Q: What does PBE give for zincblende gallium monoarsenide [F-43m, cubic] (under biaxial strain of +0.75% in the (110) plane) (remark: without LO-TO splitting)?
A: The top optical phonon is 249 cm⁻¹.
Experiment gives unstrained GaAs (F-43m) a highest zone-centre phonon of 267.5 cm⁻¹ (zone-centre TO phonon).